Calculated properties

Ga<sub>2</sub>N<sub>6</sub>Sc<sub>3</sub>Y (space group #156) was studied in GGA-PBEsol, where its average volume per atom equals 11.1 Å³/atom.

N<sub>3</sub>TiVZr (space group #156) (-2% biaxial strain in the (11-20) plane) was studied in MACE-MPA-0 (machine-learned potential), where its average volume per atom equals 9.9 Å³/atom.

AsIZn<sub>2</sub> (space group #156) was studied in PW91, where its average volume per atom equals 25.1 Å³/atom.

CoNiSi<sub>2</sub> (space group #25) was studied in GGA-PBE, where its average volume per atom equals 11.5 Å³/atom.

Within r²SCAN, MoO<sub>9</sub>W<sub>2</sub> (space group #164) (+1.5% uniaxial strain along [0001]) is found to have an average volume per atom of 13.8 Å³/atom.

Within r²SCAN, CHf<sub>4</sub>N<sub>3</sub> (space group #47) (at 3 GPa) is found to have an average volume per atom of 11.7 Å³/atom.

Within SevenNet-l3i5 (machine-learned potential), GaInS<sub>6</sub>Sc<sub>2</sub> (space group #8) is found to have an average volume per atom of 22.3 Å³/atom.

Within GGA-PBEsol, AlB<sub>4</sub>InN<sub>6</sub> (space group #156) is found to have an average volume per atom of 8.0 Å³/atom.

M-type LuTaO4 (space group C2/c) was studied in GGA-PBE (remark: doubtful), where its average volume per atom equals 12.2 Å³/atom. When LuTaO4 (P2/c) is measured, the volume is 11.92 Å³/atom (diffraction).

SrHfNi2Sb2 (space group R3m) (-1% uniaxial strain along [1-100]) was studied in SevenNet-0 (machine-learned potential), where its average volume per atom equals 23.0 Å³/atom.

O<sub>2</sub>Sn (space group #180) was studied in PBE+D3(BJ), where its average volume per atom equals 22.9 Å³/atom. When O2Sn (P42/mnm) is measured, the volume is 11.97 Å³/atom (diffraction).

AlN<sub>3</sub>Sc<sub>2</sub> (space group #164) was studied in PET-OMat-S (machine-learned potential), where its average volume per atom equals 10.5 Å³/atom.

trigonal BaSi2 (space group P-3m1) was studied in GGA-PBE, where its average volume per atom equals 25.5 Å³/atom. Experiment gives it a volume of 25.20 Å³/atom (diffraction).

Within GGA-PBEsol, shandite-type Co<sub>3</sub>S<sub>2</sub>Sn<sub>2</sub> is found to have an average volume per atom of 15.0 Å³/atom. Measurements on Co3S2Sn2 (R-3m) find a volume of 15.54 Å³/atom (diffraction).

Within LDA, BiSbSe<sub>3</sub> (space group #62) (-1% uniaxial strain along [010]) is found to have an average volume per atom of 26.5 Å³/atom.

MgN<sub>2</sub>Si (space group #187) was studied in PBE+D3(BJ), where its average volume per atom equals 12.9 Å³/atom.